First-principles data

VCrNbC3 (space group C2, no. 5) by DFT-HSE06 -> density of states within about 0.4 eV of the Fermi energy 0.203 states/eV per atom, DOS spin polarization near EF -21.78 %, maximum spin magnetic moment on a single atom 2.540 μB
iron monoaluminide (space group Pm-3m, no. 221) by optB86b-vdW (remark: doubtful: the cell isn't fully relaxed) -> atomic volume 12 Å^3/atom [expt.: volume = 12.32 Å³/atom (diffraction)]
dizinc stannate (space group Imma, no. 74) by DFT-HSE06 -> calculated minimum vertical band gap 1.788 eV
InGeSb (space group P63mc, no. 186), same cell size and shape as InSnSb by rSCAN -> density of states within about 0.2 eV of the Fermi energy 0.343 states/eV per atom
cubic cadmium(II) selenide (space group F-43m, no. 216) by DFT-PBEsol -> cell length a 6.090 Å, mass density 5.629 g/cc, mean distance to the closest neighbouring atom 2.637 Å, average distance d_avg from Se to the 4 nearest atoms 2.637 Å [expt.: a = 6.05 Å (cubic, 300 K), density = 5.74 g/cm³ (zincblende, 300 K)]
NaCl-type gallium(II) telluride by AM05 -> atomic volume 24 Å^3/atom [expt.: GaTe (C2/m): volume = 29.94 Å³/atom (diffraction)]
CuAu-ordered In0.5Ga0.5Sb (space group P-4m2, no. 115), 1/1 superlattice by mBJ -> calculated bandgap 0.4 eV [expt.: In0.5Ga0.5Sb (alloy, F-43m): band gap = 0.34 eV]
Hf2SnS4TeSe (space group Cm, no. 8), shear strain of +3.38% between the [100] and [010] directions by r2SCAN+D3(BJ)-ATM+SOC -> density of states within about 0.2 eV of the Fermi energy 0.228 states/eV per atom, strain energy Es 1.273 meV per atom, shear stress σs 0.349 GPa
ordered YTe0.5S0.5 (space group P63/mmc, no. 194) by DFT-PBEsol (remark: without LO-TO splitting) -> highest-frequency Γ mode without LO–TO splitting 322 1/cm
FrRb2TaO4 (space group I-42m, no. 121), ε_biax = -1% in the (001) plane by DFT-r2SCAN (remark: without LO-TO splitting) -> highest-frequency Γ mode without LO–TO splitting 834 1/cm
HgYAuGa (space group F-43m) by DFT-r2SCAN -> lowest ω_opt(Γ) (< 0 if imaginary) 80.24 1/cm
CaYSi2 (space group Amm2, no. 38) by TPSS -> atomic volume 22 Å^3/atom
BiSeO (space group I4/mmm, no. 139) by DFT-PBEsol (remark: without LO-TO splitting) -> highest-frequency Γ mode without LO–TO splitting 389 1/cm
SnPbGe2 (space group Pmc21) by PET-OMat-S (machine-learned potential) -> atomic volume 32 Å^3/atom
MgYLu2O (space group P4/mmm, no. 123) by DFT-r2SCAN -> atomic volume 21 Å^3/atom
Al4N3As (space group Pmm2) by DFT-r2SCAN -> heat of formation -1.1 eV atom⁻¹
SrGaAlSe4 (space group P4/nbm) by DFT-HSE06 -> CBM effective mass 0.32 m_e
ScAl2B6 (space group P6/mmm, no. 191) by HSE12s+SOC -> atomic volume 9 Å^3/atom
TaN2F4 (space group P-1, no. 2), +1.5% axial strain in the [001] direction by HSE12s -> density of states within about 0.2 eV of the Fermi energy 0.700 states/eV per atom
Th2N2Se (space group P-3m1), +2% uniaxial strain along [1-100] by DFT-r2SCAN -> average strain perpendicular to the loading direction -0.611 %
CoCuAu8 (space group Cmmm, no. 65) by DFT-r2SCAN (remark: not the ground state) -> lowest ω_opt(Γ) (< 0 if imaginary) 35.98 1/cm
Ta2V3W (space group R-3m) by DFT-PBEsol -> incompressibility 232 GPa
KRbAuBr3I (space group Pm) by DFT-HSE06 -> heat of formation -1.2 eV atom⁻¹
YZnAsS (space group R-3m, no. 166) by HSE06+D3(BJ) -> CBM effective mass 0.16 m_e